Calculated properties

formula & space group & case & theory & average volume per atom [A^3/atom] & expt. \\
\hline
Sn2PbSi5 & Cmm2 & +2% biaxial strain in the (001) plane & PET-OMat-S (machine-learned potential) & 27 & - \\
Cr2WMoN4 & P3m1 & -2% biaxial strain in the (0001) plane & SevenNet-l3i5 (machine-learned potential) & 9 & - \\
Mg7Tb13Co4 & R3m & - & DFT (PBE) & 25 & - \\
ordered IrNiSi0.5Ge1.5 & Pm & at 12 GPa & AM05 & 13 & - \\
Ta2Se5 & Cmmm & - & DFT (PBEsol) & 28 & - \\
In6WO12 & R-3 & - & PBEsol+U & 12 & volume 12.19 Å³/atom (diffraction) \\
ordered Si0.5Sn0.5 & P63mc & - & optB88-vdW & 29 & - \\
SrScSn2Si2 & Amm2 & -1% biaxial strain in the (001) plane & DFT-LDA & 22 & - \\
ordered In0.4Ga0.4Al0.2As & R3m & R3m order with 21% unlike pairs & GFN1-xTB (tight binding) & 24 & - \\
SnMoTe4 & P2/m & - & rev-vdW-DF2 & 29 & - \\
Mo2P3F3 & Cmmm & - & DFT (PBE) & 21 & - \\
TaSbO5 & I4mm & - & PBEsol+U & 19 & - \\
AsTaO4 & Cmmm & at 1.5 GPa & PET-OMAD-S+D3(BJ) (machine-learned potential) & 12 & - \\
SnSi2Se6 & C2 & - & DFT (PBE) & 29 & - \\
ordered PbZr0.5Ti0.5O3 & P4mm & - & DFT (PBE) & 14 & - \\
ordered Hf0.5Zr0.25Ti0.25Se2 & I-42m & - & SevenNet-l3i5+D3(BJ) (machine-learned potential) & 23 & - \\
AuAg2Cd & Fm-3m & - & DFT (PBEsol) & 17 & - \\
ZrGeSi2O8 & I-4 & +1.5% biaxial strain in the (001) plane & rigid-ion Morse (force field) & 10 & - \\
RuIrO4 & Cmmm & -2.4% biaxial strain in the (010) plane & DFT-LDA & 10 & - \\
HfZr4VN6 & Pm & - & DFT (PBEsol) & 11 & - \\
ZrTaC2 & Pmm2 & -0.75% biaxial strain in the (001) plane & SevenNet-l3i5 (machine-learned potential) & 12 & - \\
Ta2MoVC4 & R-3m & +1.5% biaxial strain in the (0001) plane & DFT (PBEsol) & 10 & - \\
Nb2CuAl & Pmmm & -0.5% biaxial strain in the (001) plane & PET-OMat-S (machine-learned potential) & 16 & - \\
PtZnAl4 & I422 & -0.8% uniaxial strain along [001] & PET-OMAD-S (machine-learned potential) & 16 & - \\
ordered W0.25Mo0.75 & P4/mmm & - & PET-MAD-S 1.6 (machine-learned potential) & 16 & - \\
fluorite-type LaH2 & Fm-3m & - & MACE-MPA-0 (machine-learned potential) & 15 & volume 15.00 Å³/atom (diffraction) \\
NbGe2 & Fddd & - & DFT (PBE) & 17 & - \\
Ni4GeSi3 & R3 & -2% biaxial strain in the (0001) plane & PET-OMat-S (machine-learned potential) & 12 & - \\
ordered HgSe0.25Te0.5S0.25 & Aem2 & -2.25% biaxial strain in the (001) plane & SevenNet-0 (machine-learned potential) & 32 & - \\
Ga2AlP3 & P3m1 & - & rev-vdW-DF2 & 21 & - \\
ZrTi2N3 & C2/m & -2.4% biaxial strain in the (010) plane & r2SCAN meta-GGA & 10 & - \\
TiSnS4 & Imma & - & MACE-MPA-0 (machine-learned potential) & 22 & - \\